[DFT-HSE06] Li2TaNbO6 [Amm2], -0.5% biaxial strain in the (001) plane: computed direct gap Eg,dir = 5.071 eV
[r2SCAN+D3(BJ)-ATM] I6 Mg2 V1 [No. 162]: average volume per atom = 33.9 Å³ per atom
[rVV10] I6 Sn1 Sr2 [No. 12]: computed bandgap energy = 2.28 eV
[DD-RSH-CAM] tantala [No. 65]: computed direct gap Eg,dir = 5.149 eV; vs expt.: Ta2O5 (Amm2): band gap = 4.0 eV (powder, diffuse reflectance)
[DFT-PBEsol] Hf1 Mo1 N1 [No. 129]: mean density of states in a window of roughly ±0.2 eV centred on EF = 0.398 states/eV per atom, isotropic shear modulus μ (Hill approximation) = 155.9 GPa, aggregate Young's modulus Y (VRH) = 392.9 GPa, C11 = 499.1 GPa, C12 = 161.1 GPa, C13 = 157.6 GPa
[HSE06+D3] Al3 Ga1 S2 Se2 [No. 6]: average volume per atom = 23.6 Å³ per atom
[DFT-HSE06] Ga1 Rh2 Zr1 [No. 139]: lowest q = 0 optical phonon frequency ν_opt (minus sign if imaginary) = 144.5 cm-1
[DFT-HSE06] F6 La1 W1 [No. 225], with the lattice vectors of ScWF6 (remark: doubtful: the result may have an error that comes from the set-up or the analysis; without LO-TO splitting): highest optical phonon frequency at Γ = 729 cm-1